{"compound": "MoWS3Se", "space_group": "P3m1", "system": "-3.6% uniaxial strain along [0001]", "method": "HSE06@PBE", "calculated E_g (direct) [eV]": 1.921}
{"compound": "NiCo4Si10", "space_group": "R-3m", "method": "MACE-MPA-0 (machine-learned potential)", "shear modulus (VRH average) [GPa]": 68.74, "Young's modulus E in the Hill approximation [GPa]": 183.8, "elastic modulus C11 [GPa]": 305.9, "elastic modulus C12 [GPa]": 141.5, "elastic modulus C13 [GPa]": 118.2, "elastic modulus C33 [GPa]": 328.0}
{"compound": "Mn2As", "space_group": "P4/nmm", "system": "-1.2% uniaxial strain along [110]", "method": "MACE-MPA-0 (machine-learned potential)", "strain energy E_s [meV per atom]": 1.086, "σ_uniaxial (tensile > 0) [GPa]": -2.063}
{"compound": "MoWS2Se2", "system": "2D slab", "method": "revTPSS", "calculated band-gap energy [eV]": 1.50}
{"compound": "ZnCa3F8", "space_group": "Cmmm", "system": "-2.4% biaxial strain in the (100) plane", "method": "DFT (PBEsol)", "longest Ca–neighbour distance in the first coordination sphere [angstrom]": 2.240, "strain component in the direction normal to (100) [%]": 1.303}
{"compound": "As2S3", "space_group": "C2/m", "method": "r2SCAN+D3(BJ)", "lowest optical-branch frequency at the BZ center (negative for an imaginary mode) [1/cm]": 57.62}
{"compound": "Pb4TeSe3", "space_group": "Pm-3m", "method": "DFT (r2SCAN)", "calculated band-gap energy [eV]": 0.52}
{"compound": "Zn3CdSe4", "space_group": "P-43m", "method": "DFT (PBEsol)", "electron band mass [mₑ]": 0.08}
{"compound": "Na4H3F", "space_group": "Pm-3m", "system": "+0.5% uniaxial strain along [110]", "method": "PET-OMat-S (machine-learned potential)", "mean atomic volume [Å³ per atom]": 13.8}
{"compound": "KSrCO3F", "space_group": "P-6m2", "system": "+0.75% uniaxial strain along [0001]", "method": "DFT (PBE)", "strain energy E_s [meV per atom]": 0.249, "σ_uniaxial (tensile > 0) [GPa]": 0.621}
{"compound": "ZnBe3O4", "space_group": "Amm2", "system": "+3.6% shear strain between [001] and [010]", "method": "hybrid DFT (HSE06)", "calculated band-gap energy [eV]": 5.53}
{"compound": "NaAs", "space_group": "P4/mmm", "method": "DFT (PBE)", "mean atomic volume [Å³ per atom]": 20.6}
{"compound": "WN2", "space_group": "P-6m2", "system": "+2% uniaxial strain along [1-100]", "method": "DFT (PBEsol)", "average strain perpendicular to the loading direction [%]": -0.400}
{"compound": "orthorhombic tridymite (SiO2)", "space_group": "C222_1", "system": "-2.4% biaxial strain in the (100) plane, other dimensions held", "method": "DFT (PBEsol)", "strain energy E_s [meV per atom]": 5.840, "half-trace of the in-plane stress tensor (compression negative) [GPa]": -2.180}
{"compound": "Zn5MgO6", "space_group": "Cm", "system": "-1.5% biaxial strain in the (001) plane", "method": "DFT (PBEsol)", "orientationally averaged effective hole mass (harmonic average) [mₑ]": 0.639, "strain energy E_s [meV per atom]": 2.721, "half-trace of the in-plane stress tensor (compression negative) [GPa]": -2.448}
{"compound": "Dy7V4InGe12", "space_group": "P4/m", "method": "DFT (PBE)", "ΔH_f [eV/atom]": -0.51}
{"compound": "33R-SiC", "space_group": "R3m", "measured": "SiC (alpha, wurtzite, P63mc): electron mass = 0.6 m_e (300 K)", "method": "GFN1-xTB (tight binding)", "electron band mass [mₑ]": 0.58}
{"compound": "Co5Ru", "space_group": "C2/m", "method": "DFT (PBEsol)", "mean atomic volume [Å³ per atom]": 10.9}
{"compound": "Ni2Cs2As2O7", "space_group": "Imm2", "method": "DFT (r2SCAN)", "magnetic moment [μB/atom]": 0.00}
{"compound": "Co9Ru2Mn4Si5", "space_group": "R-3m", "method": "DFT (PBE)", "magnetic moment [μB/atom]": 1.09}
{"compound": "Hf4AgZnAl6", "space_group": "C2/m", "system": "+4.5% shear strain between [010] and [100]", "method": "MACE-MPA-0 (machine-learned potential)", "strain energy E_s [meV per atom]": 9.107, "shear stress [GPa]": 3.699}
{"compound": "cubic perovskite NbBaO3", "space_group": "Pm-3m", "system": "-3% biaxial strain in the (001) plane, other dimensions held", "method": "DFT (PBEsol)", "mean nearest-neighbour (NN) spacing [angstrom]": 2.154, "shortest bond length from Nb to its first coordination sphere [angstrom]": 1.978, "longest Nb–neighbour distance in the first coordination sphere [angstrom]": 2.040}
{"compound": "V2Cr2BaO8", "space_group": "P1", "method": "DFT (r2SCAN)", "maximum spin magnetic moment on a single atom [Bohr magnetons]": 3.010}
{"compound": "Mg2VO4", "space_group": "I41/amd", "method": "PBE+U", "maximum spin magnetic moment on a single atom [Bohr magnetons]": 0.990}
{"compound": "Zr3Nb2N5", "space_group": "R-3m", "method": "PET-OMAD-S (machine-learned potential)", "elastic modulus C44 [GPa]": 186.7, "isotropic Poisson ratio (VRH)": 0.289, "speed of sound (longitudinal, polycrystalline) [km/s]": 7.396, "shear sound speed (polycrystalline) [km/s]": 4.027, "Debye temperature from elastic constants [K]": 597.0}
{"compound": "layered perovskite MoSr2O4", "space_group": "I4/mmm", "system": "+2.4% uniaxial strain along [110]", "method": "WC", "density of states within about 0.2 eV of the Fermi energy [states/eV per atom]": 0.386}
{"compound": "Zn3Mg4O7", "space_group": "R3m", "system": "+1% biaxial strain in the (0001) plane", "method": "DFT (PBEsol)", "mean atomic volume [Å³ per atom]": 9.6}
{"compound": "GaSc7N8", "space_group": "C2/m", "method": "DFT (PBEsol)", "remark": "doubtful: it includes the strain energy of another functional's geometry", "ΔH_f [eV/atom]": -2.10}
{"compound": "Zr3Hf3C2N2", "space_group": "Pm", "system": "+0.8% biaxial strain in the (010) plane", "method": "DFT-LDA", "mean atomic volume [Å³ per atom]": 14.2}
{"compound": "NiPtGeSi", "space_group": "Pm", "system": "-2% biaxial strain in the (100) plane", "method": "PET-OMat-S (machine-learned potential)", "strain energy E_s [meV per atom]": 6.535, "half-trace of the in-plane stress tensor (compression negative) [GPa]": -3.714}
{"compound": "AgW3", "space_group": "P2/m", "system": "at 2.5 GPa", "method": "EAM (force field)", "mean atomic volume [Å³ per atom]": 16.6}
{"compound": "Ni2CuSn", "space_group": "Pm-3m", "measured": "Ni2CuSn (Fm-3m): volume = 13.05 Å³/atom (diffraction)", "method": "DFT (PBE)", "mean atomic volume [Å³ per atom]": 13.6}